Simulation summary

At the MACE-MPA-0 (machine-learned potential) level, w-boron nitride (-1.5% uniaxial strain parallel to [11$\bar{2}$0]) shows an atomic volume of 5.8 Å³ per atom. Experimentally, unstrained BN (F-43m) has a volume of 5.91 Å³/atom (diffraction).
At the rev-vdW-DF2 level, monoclinic SnTiMoTe$_{6}$ (tin titanium molybdenum telluride) [Cm] (+1% biaxial strain parallel to (001)) shows a DOS near E$_{F}$ (about ±0.2 eV) of 0.526 states/eV per atom, a strain energy per atom of 1.330 meV per atom and a mean biaxial stress (tension positive) of 0.809 GPa.
At the rVV10 level, SnPBr [P3m1] (remark: without LO-TO splitting) shows a highest phonon wavenumber at q = 0 (without LO–TO splitting) of 289 1/cm.
At the MACE-MPA-0 (machine-learned potential) level, SrCaGaNbO6 [I-4] shows an E$_{form}$ of -2.79 eV atom⁻¹.
At the HSE06 level, gamma-HMnO$_{2}$ shows a calculated bandgap energy of 3.15 eV.
According to r2SCAN+D4, orthorhombic Al1 As3 Bi1 In3 [Amm2] has a modulus of rigidity (Hill average) of 25.55 GPa, an E$_{VRH}$ of 66.26 GPa, a Poisson's ratio (Hill) of 0.297, a polycrystalline P-wave velocity of 3.913 km s⁻¹, a transverse wave speed c$_{T}$ in a polycrystalline solid of 2.104 km s⁻¹ and a Θ$_{D}$ (elastic) of 227.8 K.
According to PBEsol, rhombohedral CdHg$_{4}$Te$_{5}$ (cadmium mercury telluride) [R3m] has a unit-cell edge length a of 4.607 Å, a length of lattice vector c of 56.36 Å, a ρ$_{calc}$ of 7.467 g/cm3 and an average distance from each atom to its closest neighbor of 2.819 Å.
According to r²SCAN, Nb3P [I-42m] (remark: doubtful: the average over energy may be far from the value at the Fermi level itself, and can even change the other way) has a DOS near E$_{F}$ (about ±0.4 eV) of 0.781 states/eV per atom.
According to optB88-vdW, tetragonal Cd2 Mg2 O3 S1 [P4/mmm] has a calculated direct gap E$_{g}$,dir of 1.637 eV.
According to B3LYP, trigonal S1 Se1 Zr1 [P$\bar{3}$m1] has a calculated direct gap E$_{g}$,dir of 1.766 eV.
At the SevenNet-l3i5 (machine-learned potential) level, rhombohedral As1 Mn1 O3 [R3m] shows a highest phonon frequency at q = 0 for the cell used in the calculation of 670.5 1/cm.
At the r²SCAN level, B2 ScRh [Pm-3m] shows a ρ$_{calc}$ of 7.425 g/cm3, an average distance from each atom to its closest neighbor of 2.780 Å, a unit-cell edge length a of 3.210 Å and an average Sc-site bond length (8 nearest neighbors) of 2.780 Å. Experiment gives it a = 3.206 Å (CsCl type).